Crystal	Symmetry	Case	Theory	Remark	Bulk elastic modulus [GPa]	experimental value
CsCl-type HgLi	Pm-3m, #221	-	r²SCAN	-	36	-
ordered Sn0.5Ge0.5	F-43m, #216	-	r²SCAN	-	55	-
germanium antimonide (GeSb)	Fm-3m, #225	-	PET-OMat-S (machine-learned potential)	-	66	-
ordered Ga0.4Al0.6As	R3m, #160	-	PET-MAD-S 1.6 (machine-learned potential)	-	67	-
half-Heusler HfNiSi	-	-	PET-OMat-S+D3(BJ) (machine-learned potential)	-	166	-
CuFe2Ni	Cm, #8	-	PET-OMat-S (machine-learned potential)	-	142	-
ordered InSe0.5S0.5	Pmn21, #31	-	PET-MAD-S 1.6 (machine-learned potential)	doubtful: it relaxed to a cell whose proportions differ from the given one's by over 8%	29	-
HfPtS2Se2	P2/m	-	PBE+D3(BJ)	-	38	-
α-MoB2	P6/mmm	-	GGA-PBEsol	-	320	bulk modulus = 317 GPa (powder, synchrotron XRD in a diamond anvil cell to 32.1 GPa)
Al3As2Sb	I-4m2, #119	on the lattice of Ga3As2Sb	GGA-PBEsol	-	69	-
As2Cd3Pd3	Pm, #6	-	PET-OMAD-S (machine-learned potential)	doubtful: it relaxed to a cell whose proportions differ from the given one's by over 8%	97	-
YAlN2	R-3m	-	GGA-PBE	-	186	-